DFT results

tetragonal VAg8 (space group No. 139); r2SCAN meta-GGA; density of states within about 0.2 eV of the Fermi level: 0.489 states/eV per atom; spin polarisation near the Fermi level: 36.36 %; largest spin moment on one atom: 2.747 μB
tetragonal ordered Sn0.8Ge0.2Te (space group No. 79); MVS; computed band gap: 0.67 eV
orthorhombic CrRu3 (space group No. 59); MACE-MPA-0 (machine-learned potential); volume: 13.5 Å³/atom
trigonal TaRe3S5Te3 (space group No. 156); r²SCAN+D3(BJ); density of states within about 0.4 eV of the Fermi level: 0.692 states/eV per atom
Sc2Al3SiGe (space group P-1), +1.5% biaxial strain in the (001) plane; PET-OMat-S (machine-learned potential); energy relative to the unstrained cell: 4.359 meV/atom; mean in-plane stress, positive in tension: 2.554 GPa
HfTiPt3Ni3 (space group Fmmm); vdW-DF-cx; density of states within about 0.4 eV of the Fermi level: 0.520 states/eV per atom
MgSb4 (space group P21/c); PET-MAD-S 1.6 (machine-learned potential); volume: 31.5 Å³/atom
cubic NbC (niobium carbide) (space group No. 216); DFT (PBEsol); bulk modulus: 219 GPa [experiment: NbC (Fm-3m): bulk modulus 300 GPa (ultrasonic)]
tetragonal Ti3Co5Al2 (space group No. 123); MGGAC; density of states within about 0.2 eV of the Fermi level: 0.357 states/eV per atom; spin polarisation near the Fermi level: 73.41 %; largest spin moment on one atom: 1.388 μB
B-tantalum pentoxide, uniaxially strained by +2.25% along [100]; WC; volume: 11.9 Å³/atom [experiment: unstrained Ta2O5 (Pmmm): volume 12.73 Å³/atom (diffraction)]
hexagonal HfIrSn (space group No. 189); r2SCAN meta-GGA; lattice constant a: 7.293 Å; lattice constant c: 3.699 Å; density: 14.31 g/cm³; mean distance to the nearest neighbour: 2.753 Å; shortest distance from Ir to another atom: 2.688 Å
tetragonal Mg2Zr2PdAuIn2 (space group No. 115); DFT (PBEsol); formation energy: -0.41 eV/atom
orthorhombic Sr2IrRhZn4 (space group No. 38), fixed Ca2IrRhZn4 cell; DFT (PBEsol); density of states within about 0.2 eV of the Fermi level: 0.437 states/eV per atom
trigonal NbW2S2Se4 (space group No. 156); rev-vdW-DF2; formation energy: -0.77 eV/atom
FeCo2Ga (space group Fm-3m); DFT (PBEsol); lattice constant a: 5.660 Å; density: 8.918 g/cm³; mean distance to the nearest neighbour: 2.451 Å; shortest distance from Fe to its first shell of neighbours: 2.451 Å; longest distance from Fe to its first shell of neighbours: 2.451 Å [experiment: a = 5.737 Å]
orthorhombic C14H8Se2 (space group No. 61), at a pressure of 2 GPa; HSE06+D3; computed smallest direct gap: 3.109 eV; hole mass (harmonic mean over directions): 1.176 m_e
rhombohedral PdNi3GeSi3 (space group No. 146); SevenNet-0 (machine-learned potential); elastic constant C44: 12.93 GPa; Poisson's ratio (Hill average): 0.446; longitudinal speed of sound in a polycrystal: 5.043 km/s; transverse speed of sound in a polycrystal: 1.578 km/s; elastic Debye temperature: 230.4 K
VClBr3 (space group Pmn21), at 1 GPa; rev-vdW-DF2; volume: 29.2 Å³/atom
Sr6TaS8 (space group Fm-3m); SevenNet-0 (machine-learned potential); bulk modulus: 46 GPa
orthorhombic Sn2Ge2SSe3 (space group No. 65); PET-OMat-S (machine-learned potential) (remark: without LO-TO splitting); highest zone-center phonon: 185 cm-1
trigonal Ba2MgSb2 (space group No. 164); PET-OMat-S (machine-learned potential) (remark: doubtful: the cell is unstable against strain in DFT); elastic constant C11: 17.70 GPa; elastic constant C12: 38.21 GPa; elastic constant C13: 13.67 GPa; elastic constant C33: 44.52 GPa; elastic constant C44: 10.38 GPa
theta-alumina, [100], [010] shear strain component = +2.25%; DFT (PBEsol); hole mass (harmonic mean over directions): 4.194 m_e; energy relative to the unstrained cell: 1.793 meV/atom; shear stress: 2.707 GPa
Ba3SnS4 (space group Pmm2); DFT (PBEsol) (remark: without LO-TO splitting); highest zone-center phonon: 247 cm-1
wurtzite beryllium selenide (space group No. 186); HSE06 hybrid DFT; volume: 17.0 Å³/atom
cubic Ba3GeO (space group No. 221); r2SCAN meta-GGA; density: 5.368 g/cm³; mean distance to the nearest neighbour: 2.907 Å; lattice constant a: 5.370 Å; mean distance from the Ge site to its 12 nearest neighbours: 3.797 Å
rhombohedral Mg4CuZnGa2 (space group No. 166); PET-OMat-S (machine-learned potential); volume: 17.9 Å³/atom
trigonal HfZrSe2Te2 (space group No. 164); rev-vdW-DF2; volume: 27.3 Å³/atom
monoclinic SnC2O4 (tin(II) oxalate) (space group No. 15); RS-DDH; computed smallest direct gap: 4.671 eV
CaMgCu2As2 (space group P-3m1); optPBE-vdW; volume: 18.7 Å³/atom
LiMgPdSn-type CrFeCoGe; MACE-MPA-0 (machine-learned potential); formation energy: -0.05 eV/atom
tetragonal Ti2Ag (space group No. 139), uniaxially strained by +1.5% along [100]; EAM (force field); volume: 18.0 Å³/atom
tetragonal Ag5Au3 (space group No. 123); EAM (force field); lowest optical phonon at the zone centre (negative if imaginary): 35.66 cm⁻¹